First-principles data

Task: estimate the GGA-PBEsol result for manganese metasilicate clinopyroxene.
Answer: C33 232 GPa, C44 48.9 GPa and C66 34.8 GPa

In experiments on SbTeI (phase not stated), the optical gap is 1.25 eV (along c, E parallel to c).
Q: What does HISS give for SbTeI (space group C2/m) (on the r2SCAN+rVV10 structure)?
A: The theoretical VBM–CBM gap is 1.35 eV.

In the lab, K4Nb6O17 (Pna21) shows a band gap of 3.4 eV (layered structure).
Task: estimate the LAK result for K4Nb6O17 (space group Pna21) (on the r2SCAN structure).
Answer: theoretical direct gap Eg^dir 3.42 eV

Q: What does optB88-vdW give for orthorhombic Cr3B4 (space group Immm, No. 71)?
A: The spin contribution to the Cr magnetic moment is 0.00 Bohr magnetons.

Task: estimate the r²SCAN0 result for cubic praseodymium hexaboride (space group Pm-3m, No. 221).
Answer: formation enthalpy -0.57 eV per atom

When BeO (P63mc) is measured, the band gap is 10.5 eV.
Task: estimate the HSE result for alpha-beryllium oxide.
Answer: theoretical direct gap Eg^dir 9.64 eV

In the lab, NbI5 (P-1) shows a volume of 37.95 Å³/atom (diffraction).
Task: estimate the GGA-PBE result for triclinic niobium pentaiodide (space group P-1, No. 2).
Answer: cell volume per atom 46.6 Å³ per atom

As measured, AsI3 (R-3) has a band gap of 2.31 eV (90 K, indirect, optical absorption).
Task: estimate the TASK result for AsI3 (space group R-3) (on the r2SCAN+rVV10 structure).
Answer: theoretical VBM–CBM gap 2.71 eV

In experiments on CaMgSiO4 (Pnma), the bulk modulus is 113 GPa (monticellite, 300 K).
Task: estimate the vdW-DF2 result for calcium magnesium orthosilicate olivine.
Answer: incompressibility 99 GPa

Task: estimate the vdW-DF3-opt2 result for CsCl-type ZrIr.
Answer: magnetization M 0.00 μB/atom

In experiments on LiF (Fm-3m), a = 4.017 Å.
Q: What does vdW-DF-cx give for griceite (lithium fluoride)?
A: The length of lattice vector a is 4.050 Å.

Measurements on Na3MoO4Cl (P4/nmm) find a volume of 16.66 Å³/atom (296 K, diffraction).
Task: estimate the r²SCAN0 result for tetragonal Na3MoO4Cl (space group P4/nmm, No. 129).
Answer: cell volume per atom 16.2 Å³ per atom